DFT results

When NbTaV2O8 (Pmmm) is calculated with DFT-PBEsol, the magnetic moment is 0.3 μB per atom. We ran DFT-PBEsol on AlB2-type ScB2 (P6/mmm) (+2% uniaxial strain along [11-20]) and found that its calculated band gap is 0.0 eV. Experimentally, unstrained ScB2 (P6/mmm) has a band gap of 0 eV (a metal, no gap). When VNbO4 (Cmmm) (+3% biaxial (010) strain at constant perpendicular cell length) is calculated with PBE+rVV10L, the magnetic moment is 0.3 μB per atom. We ran DFT-PBE on AgLiO (P4/mmm) and found that its bulk modulus is 77 GPa. We ran DFT-r2SCAN on Ca2H3PO6 (P-62m) (+3.6% uniaxial strain along [0001]) and found that its mean transverse strain is -0.616 %. We ran SevenNet-l3i5 (machine-learned potential) on Mg3Zn2S3Se2 (R3m) and found that its lowest optical phonon at the zone centre (negative if imaginary) is 30.94 cm⁻¹. We ran MACE-MPA-0 (machine-learned potential) on PbMgSeTe (P3m1) and found that its lowest optical phonon at the zone centre (negative if imaginary) is 24.57 cm⁻¹. When PtPb4 (Ccce) is calculated with PET-MAD-S 1.6 (machine-learned potential), the volume is 28 Å³ per atom. When PtPb4 (P4/nbm) is measured, the volume is 26.55 Å³/atom (diffraction). When TaNbRu6 (P4/mmm) is calculated with PET-OMAD-S (machine-learned potential), the bulk modulus is 280 GPa. We ran SevenNet-0 (machine-learned potential) on Mg2ZrGeO6 (R3) and found that its formation energy is -2.6 eV per atom. When Ga4TeSeS2 (P3m1) (+0.8% biaxial strain in the (0001) plane) is calculated with DFT (LDA), the calculated band gap is 0.2 eV. We ran DFT-PBEsol on wurtzite CdSe (P63mc) ((11-20) biaxial strain, ε = -1.6%) and found that its strain normal to the (11-20) plane is 1.890 %. When K3CaNi2F9 (P4/mmm) is calculated with PBE+U, the largest spin moment on one atom is 1.850 μB. We ran DFT-PBE on rock-salt ScP (Fm-3m) (remark: without LO-TO splitting) and found that its highest zone-center phonon is 302 cm⁻¹. We ran DFT (LDA) on ScGe2SbSe5 (P3m1) and found that its formation energy is -0.6 eV per atom. When Ga5AlN6 (Cm) (at 5 GPa) is calculated with BLYP+D3(BJ), the calculated smallest direct gap is 2.420 eV.